DFT results

Pt2 Rh1 Sn2 (P3̄m1); SevenNet-l3i5 (machine-learned potential); average volume per atom 19.7 Å³ per atom
Ca3 In1 O1 (Pm3̄m), at 6 gigapascals; MACE-MPA-0 (machine-learned potential); average volume per atom 21.5 Å³ per atom
ferroelectric sodium nitrite; DFT-HSE06; average volume per atom 13.5 Å³ per atom; vs measured: volume 13.92 Å³/atom (diffraction)
Al1 Pt3 (Pm3̄m); DFT-r2SCAN; average volume per atom 14.7 Å³ per atom